First-principles data

* Fe3Co4Mn5 (Pmmm): DFT-PBE (remark: doubtful) magnetization M 0.4 μ_B/atom
* Ga4P2AsSb (R3m), on the lattice of In4P2AsSb: DFT-PBEsol bulk elastic modulus 19 GPa
* IrPtSi2 (Pmn2_1): DFT-PBE formation energy per atom -0.7 eV atom⁻¹
* GaAlSb2 (P-4m2): DFT-PBE formation energy per atom -0.2 eV atom⁻¹
* MnMoB2 (I-4m2): DFT (LDA) electronic DOS in a window of about ±0.2 eV centered on the Fermi energy 0.390 states/eV per atom, spin polarisation near the Fermi level -13.85 %, largest atomic spin magnetic moment 1.569 μ_B
* AlNbO4 (Cmmm), uniaxially strained by +3% along [001], zero transverse strain: DFT (r2SCAN) E_strained − E_unstrained 13.83 meV atom⁻¹, σ_uniaxial (tensile > 0) 14.25 GPa
* ordered In0.75Ga0.25Te (I422), (001) in-plane biaxial strain of +0.75%: DFT (LDA) length of lattice vector a 8.148 Å, c-axis lattice parameter 6.907 Å, ρ_calc 6.696 g/cm³, average nearest-neighbor distance ⟨dNN⟩ 2.961 Å, shortest Te–neighbor distance in the first coordination shell 2.807 Å, longest Te–X distance (X = first-shell neighbor) 2.807 Å
* ZrNiSi4 (P2/c): DFT-PBEsol mean Zr-site bond distance (CN = 10) 2.872 Å
* HfZr2TiN4 (Cmme): optB88-vdW (remark: doubtful: it includes the strain energy of another functional's geometry) formation energy per atom -1.9 eV atom⁻¹
* La2CuGa (P4/mmm): DFT-PBE mean atomic volume 26 Å^3/atom
* Cs2AuMnF6 (Fm-3m): PBE+U formation energy per atom -2.5 eV atom⁻¹
* PtNi (R-3m), keeping the PtCu lattice: DFT-PBE electronic DOS in a window of about ±0.2 eV centered on the Fermi energy 1.456 states/eV per atom, average vF 3.328 10⁵ m/s, spin polarisation near the Fermi level -66.33 %, largest atomic spin magnetic moment 0.800 μ_B; vs expt.: unstrained Ni0.5Pt0.5 (alloy, Fm-3m): ordered moment = 0.28 μB (for Ni, magnetic diffuse neutron scattering)
* HgGaSn2O6 (R3), (0001) in-plane biaxial strain of +3%: DFT-PBE electronic DOS in a window of about ±0.2 eV centered on the Fermi energy 0.111 states/eV per atom
* Ge2ZrSiO6 (P4/mmm): DFT (LDA) ρ_calc 5.253 g/cm³, average nearest-neighbor distance ⟨dNN⟩ 1.983 Å, length of lattice vector a 3.920 Å, c-axis lattice parameter 7.418 Å, mean Si-site bond distance (CN = 6) 1.854 Å
* B20 PtAl, at p = 8 GPa: MEAM (force field) mean atomic volume 14 Å^3/atom
* WS2, nanosheet: BLYP IP 5.4 eV
* LiAu2P2 (I4/mmm): DFT (r2SCAN) mean atomic volume 18 Å^3/atom
* mullite-type Bi2Al4O9: DFT-PBEsol average electron effective mass 0.56 m0
* Al4Se3S (P3m1): r2SCAN+D3(BJ) ρ_calc 3.255 g/cm³, average nearest-neighbor distance ⟨dNN⟩ 2.407 Å, length of lattice vector a 3.693 Å, c-axis lattice parameter 32.55 Å, mean Al-site bond distance (CN = 4) 2.449 Å
* ZrGeO4 (P2_1/m): DFT-PBE (remark: doubtful) hole conductivity effective mass (directional harmonic mean) 2.752 m0
* Te (Pm-3m), (001) in-plane biaxial strain of -2.4%: DFT-PBEsol (remark: doubtful) Fermi-level density of states 0.527 states/eV per atom, E_strained − E_unstrained 15.38 meV atom⁻¹
* MoSSe (P6_3mc), uniaxial [1-100] strain of -0.8%: GFN1-xTB (tight binding) (remark: doubtful: it relaxed to a cell whose proportions differ from the given one's by over 8%) hole conductivity effective mass (directional harmonic mean) 1.289 m0, E_strained − E_unstrained 0.486 meV atom⁻¹, σ_uniaxial (tensile > 0) -1.033 GPa
* MoSe2, nanosheet: rVV10 conduction band minimum below the vacuum level 4.1 eV
* SrHfBi2Sb2 (Aem2): DFT-PBEsol longest Sr–X distance (X = first-shell neighbor) 3.615 Å
* Mn2Fe3Co7 (Fmmm): MEAM (force field) bulk elastic modulus 200 GPa
* NbWCN (P3m1): MACE-MPA-0 (machine-learned potential) mean atomic volume 11 Å^3/atom
* SrAl2TiO6 (R32): rigid-ion Morse (force field) mean atomic volume 11 Å^3/atom
* wurtzite ZnO (P63mc), +1.5% uniaxial strain along [11-20], other dimensions held: GLLB-SC computed smallest direct gap 2.295 eV; vs expt.: unstrained ZnO (P63mc): band gap = 3.37 eV (powder, 10 K, photoluminescence)
* NaLiV4O8 (F-43m), keeping the NaLiTi4O8 lattice: AM05 magnetization M 0.4 μ_B/atom
* NiPd (P-3m1), uniaxial [1-100] strain of -0.75%: PET-OMat-S (machine-learned potential) mean atomic volume 13 Å^3/atom
* Mn3S4 (Fd-3m): MACE-MPA-0 (machine-learned potential) mean atomic volume 17 Å^3/atom
* Ga2AlP2Sb (Imm2): DFT-PBEsol lowest zone-center optical phonon frequency (negative if imaginary) 65.19 cm-1